Computed values

PBEsol predicts that HfPdCuIn (Imm2) has a volume per atom of 16.5 Å³ per atom.
r2SCAN gives Ge3Si5Sn2 (No. 160) a volume per atom of 23.6 Å³ per atom.
Measurements on unstrained NY (Fm-3m) find a volume of 14.65 Å³/atom (diffraction). HISS predicts that rock salt NY ((001) plane strained biaxially by +0.5%) has a volume per atom of 14.6 Å³ per atom.
PBEsol gives H6Mg2Sr (No. 162) a volume per atom of 12.8 Å³ per atom.
r2SCAN gives NScY2Zn (No. 123) a volume per atom of 20.1 Å³ per atom.
SCAN+rVV10 gives AuMoPtTa (No. 47) a volume per atom of 15.6 Å³ per atom.
r2SCAN predicts that Cl3Pb (No. 225) has a volume per atom of 38.8 Å³ per atom.
HSE06 predicts that PtZnZr (No. 189) has a volume per atom of 17.4 Å³ per atom.
PBEsol predicts that IrLa (No. 63) has a volume per atom of 23.1 Å³ per atom.
PBEsol gives CdHg2S3TeZn (No. 8) a volume per atom of 25.6 Å³ per atom.
rigid-ion Morse (force field) predicts that Ba3CaO4 (Cmmm) has a volume per atom of 18.8 Å³ per atom.
PBEsol predicts that full-Heusler AlCo2Cr has a volume per atom of 11.2 Å³ per atom.
In experiments on unstrained NbNO (P21/c), the volume is 10.65 Å³/atom (diffraction). HSE06 gives baddeleyite-type NbNO (P21/c) (+1.5% biaxial strain in the (010) plane) a volume per atom of 10.8 Å³ per atom.
r2SCAN+D3(BJ) gives PtSSe (No. 156) (6 GPa) a volume per atom of 17.5 Å³ per atom.
mBEEF predicts that As2Be2KLi (No. 164) has a volume per atom of 18.7 Å³ per atom.
EAM (force field) gives AgAl5 (P4/mmm) a volume per atom of 16.6 Å³ per atom.
PBEsol predicts that Br4Cs3Fr (No. 65) ((010) plane strained biaxially by -1.5%) has a volume per atom of 46.0 Å³ per atom.
PBEsol gives MgNb2Ni3 (No. 123) ((001) plane strained biaxially by -0.8%) a volume per atom of 13.6 Å³ per atom.
As measured, HgO (Imm2) has a volume of 16.13 Å³/atom (diffraction). LDA+U gives HgO (No. 186) a volume per atom of 16.8 Å³ per atom.
PET-MAD-S 1.6+D3(BJ) (machine-learned potential) predicts that BiSb2ScSe2Te4 (No. 6) ((010) plane strained biaxially by +1.5%) has a volume per atom of 31.3 Å³ per atom.
HSE06+D3 gives HOF (P212121) (at 2 GPa) a volume per atom of 8.9 Å³ per atom.
PBEsol gives SrZrF6 (P312) a volume per atom of 18.5 Å³ per atom.
Experimentally, Sr2MgB2O6 (C2/m) has a volume of 11.35 Å³/atom (113 K, diffraction). r2SCAN+D3(BJ)-ATM gives Sr2MgB2O6 (C2/m) a volume per atom of 11.2 Å³ per atom.
HSEsol predicts that Cd3Hg4Mg4Zn (No. 215) has a volume per atom of 23.1 Å³ per atom.